crystal & space group & case & functional & result & measured \\
\hline
ScAlN$_2$ & R3m & - & PET-OMAD-S (machine-learned potential) & G$_H$ 63.71 GPa; E$_{Hill}$ 169.1 GPa; c$_{11}$ 271.6 GPa; c$_{12}$ 107.7 GPa; c$_{13}$ 97.02 GPa; c$_{33}$ 324.3 GPa & - \\
InScN$_2$ & P3m1 & - & HSE03 & computed VBM–CBM gap 2.29 eV & - \\
BN & F-43m & +1% biaxial strain in the (001) plane & GGA-PBEsol & hole effective mass m$_h$* harmonically averaged over directions 0.516 m₀; G$_H$ 379.3 GPa; E$_{Hill}$ 844.9 GPa; strain energy 3.152 meV/atom; mean in-plane stress (negative in compression) 8.581 GPa & unstrained BN (cubic, F-43m): Young's modulus 850 GPa (polycrystal, bulk, 100 nm indent depth, nanoindentation); unstrained BN (zincblende, F-43m): shear modulus 410 GPa (ceramic, resonance ultrasound spectroscopy with micromechanics correction) \\
ZnTeO4 & P2/c & - & r2SCAN meta-GGA & average distance from the Te site to its 6 nearest neighbors 1.947 Å & - \\
alpha-AlH$_3$ & - & -1% isotropic strain within the (10-10) plane & DFT-LDA & cell volume per atom 7.6 Å^3/atom & unstrained AlH3 (Pnnm): volume 9.52 Å³/atom (293 K, diffraction) \\
antifluorite Na$_2$S & Fm-3m & +2% biaxial (001) strain at constant perpendicular cell length & GLLB-SC & computed lowest direct band-gap energy E$_{dir}$ 5.530 eV & - \\
cubic K$_3$Bi & Fm-3m & P = 1.5 GPa & GGA-PBEsol & conduction-band effective mass 0.08 m₀ & - \\
NaIn & Fd-3m & +1.2% biaxial strain in the (001) plane & MACE-MPA-0 (machine-learned potential) & lowest zone-center optical phonon frequency (negative if imaginary) 89.19 1/cm & - \\
ScGaN2 & P-4m2 & - & GGA-PBEsol & formation energy -1.08 eV/atom & - \\
CsCl-type TiRu & - & - & r2SCAN meta-GGA & λ 0.130; conduction-electron mean free path at room temperature 37.03 nm & - \\
L12 ScGa3 & Pm-3m & on the lattice of ScAl3 & LDA (VWN) & computed VBM–CBM gap 0.00 eV & unstrained ScGa3 (Pm-3m): band gap 0 eV (a metal, no gap) \\
AlWCN & P3m1 & - & GGA-PBE & computed VBM–CBM gap 0.00 eV & - \\